1. Pt2VMoSe8 (P2): rev-vdW-DF2 average volume per atom 21.0 Å^3/atom
2. Cr3N2 (R-3c): MACE-MPA-0 (machine-learned potential) average volume per atom 9.0 Å^3/atom
3. Cd2AgLi3Ge2Se6Te2 (P1): PET-OMat-S (machine-learned potential) average volume per atom 27.3 Å^3/atom
4. AlInSrTe4 (P4/nbm): HSE average volume per atom 35.5 Å^3/atom
5. CdZnSi2As4 (I-4): GGA-PBEsol average volume per atom 22.6 Å^3/atom
6. Al2InP2Sb (P3m1): r²SCAN average volume per atom 24.8 Å^3/atom
7. Pd3W (I4/mmm): r²SCAN average volume per atom 14.8 Å^3/atom
8. Ga2CuAgTe2Se2 (C2): r²SCAN+D3(BJ) average volume per atom 25.6 Å^3/atom
9. TlInAl2Po4 (I422): HSE average volume per atom 33.2 Å^3/atom
10. Zr3Cr2N5 (C2/m): PET-OMat-S (machine-learned potential) average volume per atom 10.8 Å^3/atom
11. ScGaY4N6 (C2/m): HSE average volume per atom 13.3 Å^3/atom
12. In5S7 (C2/m): r²SCAN average volume per atom 22.8 Å^3/atom
13. FeMnMo2V4 (Pmm2): r²SCAN+rVV10 average volume per atom 12.9 Å^3/atom
14. HoVO4 (I41/amd): r²SCAN average volume per atom 13.2 Å^3/atom [observed: volume 12.98 Å³/atom (diffraction)]
15. AlMnSi (P4/nmm): PET-OMat-S (machine-learned potential) average volume per atom 13.9 Å^3/atom
16. AgAlSSe (Cc): rMS-RPBEl average volume per atom 23.3 Å^3/atom